Simulation summary

Compound; Symmetry; Case; Method; Remark; Result; measured
AlB2-type MnB2; -; -; PBE; -; "lattice parameter a 2.999 Å; unit-cell edge length c 2.952 Å"; a = 3.007, c = 3.037 Å (AlB2 type)
orthorhombic Pd2Pt2GeSi; Pmmm; V_Pt^0, 24-atom cell, from the pure elements; r2SCAN; -; E_f 1.49 eV; -
tetragonal SnZnSb2; P-4m2; (001) face, 9.4 Å film; MACE-MPA-0 (machine-learned potential); -; surface energy 0.11 J/m2; -
chalcopyrite ZnGeP2; I-42d; Cu_i^0, 32-atom cell, from the pure elements; PET-MAD-S 1.6 (machine-learned potential); -; E_f 1.40 eV; -
AlN; -; (10-10) face, 10.8 Å film; PBE; -; surface energy 2.13 J/m2; -
HfTeSe; -; sheet; MACE-MPA-0 (machine-learned potential); doubtful: the cell and its end members may not have kept one structure; alloy formation energy referenced to the corresponding HfSe2 and HfTe2 sheets 4.756 meV/atom; -
Ga2AlAs3; Imm2; (100) surface, 8.1 Å film; PBE+D3(BJ); -; ionization energy 5.03 eV; -
C49 TiSi2; Cmcm; (001) surface, 3.6 Å film; r2SCAN; -; vacuum work function 4.34 eV; TiSi2 (Fddd): work function = 3.95 eV
trigonal ErLaO3; P3m1; -; r2SCAN; -; "density of states within about 0.2 eV of the Fermi energy 1.115 states/eV per atom; spin polarisation near the Fermi level -100 %; maximum spin magnetic moment on a single atom 2.929 Bohr magnetons"; ErLaO3 (Pnma): ordered moment = 6.78 μB (for Er, 1.5 K, neutron powder diffraction)
rhombohedral AlLaO3; R-3c; V_Al^0, 40-atom cell, from the pure elements; r2SCAN; doubtful: it includes the strain energy of another functional's geometry; E_f 13.48 eV; -
rhombohedral ZnCdSSe; R3m; (11-20) face, 8.1 Å film; PET-MAD-S 1.6 (machine-learned potential); -; surface energy 0.43 J/m2; -
Ga2S2Se; Imm2; (100) surface, 7.5 Å film; PBEsol+D3(BJ); doubtful: it includes the strain energy of another functional's geometry; surface energy 0.59 J/m2; -
monoclinic CuNiCo; C2/m; -; EAM (force field); -; "Voigt–Reuss–Hill shear modulus 70.33 GPa; E_VRH 183.2 GPa; ν (Hill average) 0.303; aggregate compressional wave velocity VP 5.283 km s⁻¹; polycrystalline shear wave velocity 2.810 km s⁻¹; Debye temperature (elastic) 417.1 K"; -
orthorhombic Al2NP; Pmn21; -; SCAN; doubtful: it includes the strain energy of another functional's geometry; ΔHf -0.93 eV per atom; -
monoclinic Pt2SSe3; P2/m; 2D sheet, 1 layer; r2SCAN+D3(BJ); -; EA 4.42 eV; -
orthorhombic HfGeO4; Cmmm; (100) face, 9.7 Å film; vdW-DF2; -; ionization energy 7.88 eV; -